DFT results

- Mn3SnC (Pm-3m): WC mean density of states in a window of roughly ±0.2 eV centred on E_F 0.733 states/eV per atom, spin polarization ratio near the Fermi energy -39.32 %, maximum site-projected spin moment 0.987 Bohr magnetons [experimental value: ordered moment 2.4 μB (cubic antiperovskite, powder, for Mn, neutron diffraction)]
- NiCo2Rh (Pmm2, #25): DFT-PBEsol mean density of states in a window of roughly ±0.2 eV centred on E_F 1.036 states/eV per atom, spin polarization ratio near the Fermi energy -40.02 %, maximum site-projected spin moment 1.884 Bohr magnetons
- Ba2InBi (Amm2): DFT (r2SCAN) mean density of states in a window of roughly ±0.2 eV centred on E_F 0.512 states/eV per atom, average v_F 3.372 10⁵ m/s
- Zr3C2 (P63/mmc, #194): DFT-PBEsol mean density of states in a window of roughly ±0.2 eV centred on E_F 0.249 states/eV per atom
- MoW2TaN4 (P3m1, #156), ε_biax = -1.2% in the (0001) plane: DFT-PBEsol mean density of states in a window of roughly ±0.2 eV centred on E_F 0.698 states/eV per atom, E_strained − E_unstrained 3.280 meV per atom, mean in-plane stress σ_∥ (positive = tensile) -3.706 GPa
- Mn2NiGaN (P4/mmm): DFT-PBEsol mean density of states in a window of roughly ±0.2 eV centred on E_F 0.560 states/eV per atom, spin polarization ratio near the Fermi energy 1.36 %, maximum site-projected spin moment 1.612 Bohr magnetons, G_H 93.67 GPa, E_Hill 246.1 GPa, C11 412.1 GPa
- NiCoW2 (P4/mmm, #123): DFT-PBEsol (remark: not the ground state) mean density of states in a window of roughly ±0.2 eV centred on E_F 1.226 states/eV per atom, spin polarization ratio near the Fermi energy 0.26 %, maximum site-projected spin moment 0.264 Bohr magnetons
- CuNdLaO4 (I4mm, #107): DFT-PBEsol (remark: doubtful: the run may have ended in a false, metastable or unconverged electronic or spin state) mean density of states in a window of roughly ±0.2 eV centred on E_F 1.821 states/eV per atom, spin polarization ratio near the Fermi energy 95.76 %
- Fe3Mn (Pmm2, #25), biaxially strained by +1.6% in the (010) plane, cell otherwise fixed: DFT (r2SCAN) mean density of states in a window of roughly ±0.2 eV centred on E_F 1.112 states/eV per atom, average v_F 3.008 10⁵ m/s, E_strained − E_unstrained 11.48 meV per atom, mean in-plane stress σ_∥ (positive = tensile) 11.31 GPa
- MnLaPS (P4/nmm, #129), under 12 GPa pressure: DFT-PBEsol mean density of states in a window of roughly ±0.2 eV centred on E_F 0.483 states/eV per atom, spin polarization ratio near the Fermi energy -2.92 %, maximum site-projected spin moment 1.573 Bohr magnetons
- PdZrSi2 (Pmn21, #31): WC mean density of states in a window of roughly ±0.2 eV centred on E_F 0.268 states/eV per atom
- GeSiCSn (P3m1), at 3 GPa: r2SCAN+rVV10 mean density of states in a window of roughly ±0.2 eV centred on E_F 0.168 states/eV per atom
- SnNbS4, 2D sheet: AM05 mean density of states in a window of roughly ±0.2 eV centred on E_F 0.456 states/eV per atom
- InPt2P (Pmn21, #31), under uniaxial strain of -2% in the [001] direction: DFT (LDA) mean density of states in a window of roughly ±0.2 eV centred on E_F 0.323 states/eV per atom
- Ag2Ca2CTe (P-6m2, #187): DFT-PBEsol (remark: doubtful) mean density of states in a window of roughly ±0.2 eV centred on E_F 0.045 states/eV per atom
- BiSnSbSe4 (R3m, #160), +2% axial strain along [0001] at fixed cross-section: DFT (r2SCAN) mean density of states in a window of roughly ±0.2 eV centred on E_F 0.392 states/eV per atom, E_strained − E_unstrained 0.981 meV per atom, uniaxial tensile stress (negative in compression) 0.540 GPa
- CoNiB (Ima2): DFT-PBEsol mean density of states in a window of roughly ±0.2 eV centred on E_F 1.107 states/eV per atom, spin polarization ratio near the Fermi energy -46.50 %, maximum site-projected spin moment 0.673 Bohr magnetons
- ZnAl3 (Pm-3m, #221): DFT-PBE mean density of states in a window of roughly ±0.2 eV centred on E_F 0.372 states/eV per atom, average v_F 14.42 10⁵ m/s
- TaCrN2 (Imm2): DFT-PBE mean density of states in a window of roughly ±0.2 eV centred on E_F 0.530 states/eV per atom, average v_F 2.156 10⁵ m/s
- Ni2AsBr (P-6m2, #187), under 10 GPa pressure: WC mean density of states in a window of roughly ±0.2 eV centred on E_F 0.520 states/eV per atom, average v_F 4.116 10⁵ m/s
- ordered Ti1.5Zr1.5C2 (P3m1, #156): DFT-PBE mean density of states in a window of roughly ±0.2 eV centred on E_F 0.263 states/eV per atom
- Ti4C3 (R3m, #160): PW91 mean density of states in a window of roughly ±0.2 eV centred on E_F 0.399 states/eV per atom
- ε-Fe3N, biaxially strained by +2% in the (11-20) plane, cell otherwise fixed: DFT-PBEsol mean density of states in a window of roughly ±0.2 eV centred on E_F 0.836 states/eV per atom, spin polarization ratio near the Fermi energy -42.39 %, maximum site-projected spin moment 2.067 Bohr magnetons, mean in-plane stress σ_∥ (positive = tensile) 9.435 GPa [experimental value: unstrained Fe3N (P6322): ordered moment 2.2 μB (powder, for Fe, 4.2 K, time-of-flight neutron diffraction)]
- HfN (P63/mmc, #194), under uniaxial strain of +2.4% in the [0001] direction: LAK mean density of states in a window of roughly ±0.2 eV centred on E_F 0.277 states/eV per atom, E_strained − E_unstrained 10.11 meV per atom, uniaxial tensile stress (negative in compression) 12.12 GPa